W2MoN3 (space group P3m1) | PET-MAD-S 1.6 (machine-learned potential) | formation energy from the elements: -0.2 eV/atom
Li3AgH4 (space group R-3m) | SevenNet-l3i5+D3(BJ) (machine-learned potential) | formation energy from the elements: -0.2 eV/atom
fcc cobalt monohydride | PBE | formation energy from the elements: 0.1 eV/atom
TiSiSb2O (space group Cm) | r2SCAN (remark: doubtful: it includes the strain energy of another functional's geometry) | formation energy from the elements: -0.8 eV/atom
In3GaAl2N6 (space group P3m1), ordered P3m1 structure with 12% unlike-atom pairs | PET-OMat-S (machine-learned potential) | formation energy from the elements: -0.5 eV/atom
AlB2-type tantalum diboride | r2SCAN | formation energy from the elements: -0.7 eV/atom [expt.: formation enthalpy = -194.7 kJ/mol (298 K, calorimetry)]
TiCu (space group P-6m2) | LDA | formation energy from the elements: 0.1 eV/atom [expt.: TiCu (P4/nmm): formation enthalpy = -19.2 kJ/mol (powder, high-temperature calorimetry)]
bismuth monoselenide (space group P63/mmc) | PBE+D3(BJ) | formation energy from the elements: -0.2 eV/atom [expt.: BiSe (P-3m1): formation enthalpy = -46.1 kJ/mol (298.15 K)]
NbMoS4 (space group P-3m1) | LDA (remark: doubtful: it includes the strain energy of another functional's geometry) | formation energy from the elements: -1.1 eV/atom
ordered Hf0.25Zr0.75S2 (space group I-42m) | optB86b-vdW (remark: doubtful: it includes the strain energy of another functional's geometry) | formation energy from the elements: -1.5 eV/atom
Co3PtSi8 (space group C2/m) | PBEsol | formation energy from the elements: -0.6 eV/atom
Sr3HfTi2O9 (space group P-3m1) | PBEsol | formation energy from the elements: -3.3 eV/atom